Simulation summary

Calculations on Ca7GaO48Ru16 (P-31m, No. 162) with r²SCAN yield a bulk modulus of 116 GPa.
With r²SCAN, we obtain for Ba2O7Sb2 (P-1, No. 2) a depth of the self-trapped hole's level of 2.45 eV and a hole self-trapping energy of 1.077 eV.
With r²SCAN+U, we obtain for GdKO8W2 (C2/c, No. 15) a bulk modulus of 101 GPa.
With r²SCAN, we obtain for GeInSr2 (P2_1/m, No. 11) a shear modulus of 25 GPa and a Young's modulus of 61 GPa.
Calculations on AlRe2 (I4/mmm, No. 139) with r²SCAN yield a volume of 14.2 Å³ per atom.
Calculations on GeNi6V (P4/mmm, No. 123) with r²SCAN yield an elongation of the equilibrium shape of 1, a flatness of the equilibrium shape of 1.11, a mean surface energy of the equilibrium shape of 2.105 J/m², a formation energy of a 5 nm particle of -0.035 eV per atom and a sphericity of the equilibrium shape of 0.92.
Calculations on AlRbTe2 (I4/mcm, No. 140) with an optimally tuned hybrid (PBE-based, with a spin-orbit correction) yield a calculated excess of the least direct gap over the band gap, by the optimally tuned hybrid of 0.42 eV.
With r²SCAN, we obtain for Li7O2Cl3 (I4/mmm) a shear modulus of 34 GPa and a Young's modulus of 82 GPa.
When Pb (Fm-3m) is measured, the work function is 4.14 eV (photoelectric). With r²SCAN+rVV10, we obtain for Pb (110) (Fm-3m, No. 225) a work function of 3.82 eV.
With HSE, we obtain for römerite (Fe3(SO4)4·14H2O) a calculated band gap of 0.00 eV.
With r²SCAN, we obtain for the (110) surface of Ir3InGa2 (P4/mmm) a work function of 4.95 eV.
With r²SCAN, we obtain for AlSiW (P3_212, No. 153) a bulk modulus of 206 GPa.
Calculations on Pd14AgSn (P4/mmm) with r²SCAN yield a formation energy of -0.14 eV per atom.
With r²SCAN, we obtain for ZrNiHg (Cmcm) a shear modulus of 45 GPa and a Young's modulus of 120 GPa.
With HSE, we obtain for CaCeH6Re (F-43m, No. 216) a net magnetic moment of 0.00 μB per atom.
In experiments on SeSn (orthorhombic (GeS-type, Pnma)), the ionisation energy is 4.92 eV ((100) face, XPS secondary cut-off). Calculations on β-SeSn (010) (Cmcm, No. 63) with r²SCAN+rVV10 yield an ionization potential of 4.42 eV.